Calculated properties

| formula | space group | case | method | remark | result | experiment |
|---|---|---|---|---|---|---|
| W$_2$Mo$_2$Se$_7$S | No. 1 | - | r²SCAN+D3(BJ) | - | highest Γ-point phonon frequency of the simulation cell 390.1 1/cm; WMoSe$_4$–WMoS$_4$ mixing energy (Cm endmembers as reference) 0.054 meV per atom | - |
| akimotoite (magnesium metasilicate) | No. 148 | +1.5% uniaxial strain along [0001] | r²SCAN | - | volume per atom 8.8 Å³ per atom | unstrained MgSiO3 (R-3): volume 8.75 Å³/atom (diffraction) |
| Cs5ClI4 | Immm | on the lattice of Rb5ClI4 | RS-DDH | - | calculated band gap 6.49 eV | - |
| Ga$_4$AlP$_3$As$_2$ | No. 160 | - | GGA-PBEsol | without LO-TO splitting | highest-frequency Γ mode without LO–TO splitting 422 1/cm | - |
| ordered In$_{0.5}$Ga$_{0.5}$N | No. 166 | at 6 GPa | GFN1-xTB (tight binding) | - | volume per atom 12.0 Å³ per atom | - |
| RuPd2NiGe2 | P-4m2 | - | HSE | - | enthalpy of formation -0.42 eV per atom | - |
| ordered PtS$_{0.5}$Se$_{0.5}$ | No. 115 | -1% uniaxial strain along [110] | HSE | doubtful: the k-points may have missed a band edge, or a crossing of bands | calculated band gap 1.43 eV | - |
| Zn$_2$SnSiN$_4$ | No. 82 | +2% biaxial strain in the (001) plane, other dimensions held | HSE | - | calculated band gap 2.53 eV | - |
| In3AlP2As2 | P3m1 | -3% uniaxial strain along [1-100] | HSE | - | a 4.076 Å; length of lattice vector c 13.77 Å; mass density 4.791 g/cm³; average nearest-neighbour interatomic distance 2.513 Å; shortest bond length from P to its first coordination sphere 2.446 Å; maximum first-shell P–neighbour separation r$_{max}$ 2.570 Å | - |
| Y$_2$Ir$_3$Ga | No. 166 | - | GGA-PBEsol | - | a 5.498 Å; length of lattice vector c 12.03 Å; mass density 13.04 g/cm³; average nearest-neighbour interatomic distance 2.690 Å; average bond length from Y to its 16 closest atoms 3.146 Å | - |
| MgGa$_2$SiO$_6$ | No. 146 | - | HSE | - | calculated minimum vertical band gap 5.785 eV | - |
| ScInS$_2$ | No. 166 | - | TM | - | effective mass of electrons 0.81 m_0 | - |
| Co$_2$IrAl$_3$ | No. 123 | - | HSE | - | volume per atom 12.1 Å³ per atom | - |
| MoPt$_2$ | No. 139 | on the lattice of TaPt2 | HSE | - | density of states within about 0.2 eV of the Fermi energy 0.364 states/eV per atom; mean carrier speed at the Fermi energy 3.240 10⁵ m/s | - |
| In2GaAlP3Sb | Cm | - | optB88-vdW | doubtful: the gap is so narrow that the bands may be crossed or inverted | calculated band gap 0.13 eV | - |
| RbK2ReO4 | #82 | P = 10 GPa | HISS | - | calculated band gap 4.49 eV | - |
| YScZnNi | F-43m | - | LDA | - | enthalpy of formation -0.36 eV per atom | - |
| Rb$_3$Sc$_2$AlSb$_3$H$_3$ | No. 146 | - | HSE | - | enthalpy of formation -0.51 eV per atom | - |
| K$_2$BaSrI$_6$ | No. 146 | -1.5% biaxial strain in the (0001) plane | GGA-PBEsol | - | elastic strain energy 1.043 meV per atom; average in-plane stress (σ$_{xx}$ + σ$_{yy}$)/2 (tensile > 0) -0.225 GPa | - |
| Ga$_2$AlAs$_3$ | No. 119 | at 1.5 GPa | r²SCAN | - | lowest zone-center optical phonon frequency (negative if imaginary) 73.22 1/cm; average lattice thermal conductivity at 300 K 38.19 W/mK; κ$_{ph}$(300 K) perpendicular to the c axis 41.41 W/mK; mean phonon thermal conductivity κ$_{ph}$ at 300 K, excluding phonon-isotope scattering 38.85 W/mK | - |
| Al5N2P2As | R3m | -3% uniaxial strain along [1-100] | HLE17 | - | density of states within about 0.2 eV of the Fermi energy 0.024 states/eV per atom | - |
| SrCo3Al2 | P6/mmm | - | GGA-PBEsol | - | density of states within about 0.4 eV of the Fermi energy 1.104 states/eV per atom; spin polarisation of the electronic states near the Fermi level -50.23 %; highest Γ-point phonon frequency of the simulation cell 393.9 1/cm; maximum atom-resolved spin moment 0.763 Bohr magnetons | - |
| YNbN$_2$ | No. 194 | +1.5% biaxial strain in the (0001) plane | mBEEF | - | elastic strain energy 8.171 meV per atom; average in-plane stress (σ$_{xx}$ + σ$_{yy}$)/2 (tensile > 0) 7.566 GPa | - |
| CsRbHOI | No. 8 | - | GGA-PBEsol | doubtful: the cells may differ in a second way, such as a distortion that only some of them made, so their differences needn't come from the stated change | low-frequency dielectric constant 14.2 | - |